Computed values

With r2SCANh, we obtain for In5AlAs2Sb4 (space group #156) a calculated minimum direct band gap of 0.287 eV.
Calculations on TiTaWAg (space group #99) (fixed TiTaWRu cell) with vdW-DF2 yield a density of states N(E) averaged over approximately E_F ± 0.2 eV of 1.052 states/eV per atom, an average v_F of 3.187 10⁵ m/s, an isotropically averaged Drude plasma energy of 4.614 eV, a ħω_p,ab of 4.335 eV, an intraband plasma frequency ω_p (E ∥ c) of 5.127 eV and a direction-averaged ρλ of 8.850 10⁻¹⁶ Ω m².
With PBEsol, we obtain for Hg2SiS4 (space group #121) a harmonic mean of the directional hole effective masses of 0.880 mₑ, a G_H of 14.82 GPa, a VRH-averaged elastic modulus E of 39.00 GPa, an elastic stiffness coefficient c11 of 46.23 GPa and an elastic stiffness coefficient c12 of 24.46 GPa.
Calculations on NaLuSb2O6 (space group #146) with SevenNet-l3i5 (machine-learned potential) (remark: without LO-TO splitting) yield a highest optical phonon frequency at Γ of 638 cm^-1.
With r2SCAN, we obtain for BaEuIr2Ge6 (space group Amm2) a density of states N(E) averaged over approximately E_F ± 0.2 eV of 0.537 states/eV per atom, a spin polarization P close to the Fermi level of 35.00 %, a G_H of 48.33 GPa, a VRH-averaged elastic modulus E of 124.0 GPa, a maximum atom-resolved spin moment of 6.801 Bohr magnetons and an isotropic Poisson ratio (VRH) of 0.283.
With MS2, we obtain for Ag2CdGeS2Se2 (space group #5) (remark: doubtful: it includes the strain energy of another functional's geometry) a ΔE_f of -0.27 eV atom⁻¹.
Calculations on LiAgSc2Te4 (space group I-4) with M11-L (remark: doubtful) yield a harmonic mean of the directional hole effective masses of 2.934 mₑ.
Calculations on α-quartz SiO2 (space group #154) with SCAN+rVV10 yield an energy relative to the C2221 phase of -18.41 meV per atom.
Calculations on Hf3Sb2 (space group #166) with r2SCAN+SOC yield a volume of 24.0 Å3/atom.
With PBEsol, we obtain for Sc2C (space group #194) a volume of 17.6 Å3/atom.
With r2SCAN, we obtain for K2PtS2 (space group Cmc21) (at 2 GPa) a static relative permittivity of 7.6.
Measurements on unstrained SrS (Fm-3m) find a band gap of 4.1 eV (298 K). With HSE06, we obtain for rock-salt SrS (space group Fm-3m) (+1.6% uniaxial strain along [111], other dimensions held) a calculated E_gap of 3.48 eV.
Calculations on CdCN2 (space group #166) (+0.75% axial strain in the [1-100] direction) with HSE06@PBE yield a calculated E_gap of 3.52 eV.
Experimentally, LiGaS2 (orthorhombic Pna21) has a band gap of 4.15 eV (single crystal, optical absorption). With HSE06, we obtain for LiGaS2 (space group #122) a calculated E_gap of 4.20 eV.
When KMgBi (P4/nmm) at ambient pressure is measured, the band gap is 0.02 eV (single crystal, 5.2 K, scanning tunnelling spectroscopy). Calculations on KMgBi (space group #129) (external pressure of 4 GPa) with GW (G0W0 from r2SCAN) yield a calculated E_gap of 1.83 eV.
With PBEsol, we obtain for SbNO (space group #9) (+0.5% isotropic strain within the (001) plane) a calculated E_gap of 1.26 eV.
With r2SCAN+rVV10, we obtain for Sr2CdI6 (space group #12) a volume of 42.4 Å3/atom.
With MACE-MPA-0 (machine-learned potential), we obtain for LiLa2TaO6 (space group P21/c) a ΔE_f of -3.30 eV atom⁻¹.
When K2HgSnSe4 (I-42m) at ambient pressure is measured, the volume is 28.27 Å³/atom (diffraction). Calculations on K2HgSnSe4 (space group #121) (external pressure of 4 GPa) with r2SCAN+SOC yield a volume of 25.5 Å3/atom.
With PBEsol, we obtain for AlNb4 (space group #12) a minimum optical phonon frequency ω_min at the Γ point (imaginary modes negative) of 107.1 cm^-1.
With r2SCAN+rVV10, we obtain for Co2NiZnN (space group #123) a density of states N(E) averaged over approximately E_F ± 0.4 eV of 0.473 states/eV per atom, a spin polarization P close to the Fermi level of -61.97 % and a maximum atom-resolved spin moment of 1.391 Bohr magnetons.
With r2SCAN+D3(BJ)-ATM+SOC, we obtain for Cu2ZnGeTe4 (space group #82) (-1.5% isotropic strain within the (001) plane) a volume of 26.5 Å3/atom.
Calculations on Hf5NbPd2 (space group I4/mmm) with r2SCAN (remark: doubtful: the cell and its end members may not have kept one structure) yield a formation energy referenced to the Cmmm phases of Nb3Pd and Hf3Pd of -19.29 meV per atom.
With PET-MAD-S 1.6+D3(BJ) (machine-learned potential), we obtain for K2GaH5 (space group #123) a ΔE_f of -0.16 eV atom⁻¹.